First-principles data

## W4Ge3Si5 (space group Amm2), neutral W vacancy (next to 6 Ge and 4 Si), 24-atom cell, from the pure elements
DFT-PBEsol results
energy of formation: 2.63 eV

## rhombohedral Be3ZnSTe3 (space group #160)
DFT-PBE results
remark: doubtful
electron band mass: 0.26 m_0

## cubic ordered InP0.5As0.5 (space group #198), (0 0 1) slab, 3.7 Å film
DFT-r2SCAN results
surface energy per unit area: 0.34 J/m^2

## tetragonal lanthanum copper germanide LaCu2Ge2 (space group #139), (1 0 0) slab, 8.4 Å film
DFT-PBE results
N(E) within ~0.2 eV of EF: 0.504 states/eV per atom

## InGaNSb (space group R3m), (11-20) surface, 3.9 Å film
DFT-PBEsol results
surface energy per unit area: 0.31 J/m^2

## MgPbO2 (space group P4mm), sheet, 2 layers
r2SCAN+rVV10 results
remark: doubtful: the cell may not be fully relaxed
E_vac − E_CBM: 2.09 eV

## zincblende scandium nitride
DFT-PBEsol results
average volume per atom: 14.2 Å³ per atom
lab value: ScN (Fm-3m): volume = 10.94 Å³/atom (diffraction)

## monoclinic ordered Cd0.25Mg0.25Zn0.5O (space group #6)
DFT-PBEsol results
D_calc: 5.346 g cm⁻³
average nearest-neighbor distance: 1.992 Å
lattice parameter a: 5.356 Å
cell length b: 3.315 Å
unit-cell edge length c: 5.799 Å
β (conventional cell): 90.63 degrees

## Zr2Mo2C3Si (space group P63mc), Al substituting for Si, 16.7% Al
r2SCAN+D3(BJ)-ATM results
N(E) within ~0.4 eV of EF: 0.341 states/eV per atom

## PbSO3 (space group P21/m)
HSE06@PBE results
calculated E_gap: 4.42 eV

## tetragonal Ru-Co-Al compound RuCoAl2 (space group #123)
DFT-r2SCAN results
N(E) within ~0.2 eV of EF: 0.483 states/eV per atom
mean magnitude of the group velocity on the Fermi surface: 4.543 10⁵ m/s

## rhombohedral ordered Ta0.6Nb0.4C (space group #166), Ti incorporated on the Nb sublattice (Ti_Nb), 1 in 8
DFT-r2SCAN results
N(E) within ~0.4 eV of EF: 0.317 states/eV per atom

## orthorhombic Au-Cu-Sn compound AuCuSn2 (space group #58), (0 1 0) slab, 14.6 Å film
DFT-PBEsol results
surface energy per unit area: 0.78 J/m^2

## Ba4Cl3F5 (space group Pm)
DFT-PBEsol results
electron band mass: 0.76 m_0

## O3-sodium cobalt oxide (space group #166), (11-20) slab, 8.7 Å film
DFT-PBE results
work function φ: 3.36 eV

## tetragonal zinc tin oxide ZnSn3O4 (space group #107), ultrathin sheet, 2 layers
DFT (LDA) results
direction-averaged hole mass mh (harmonic mean): 1.063 m_0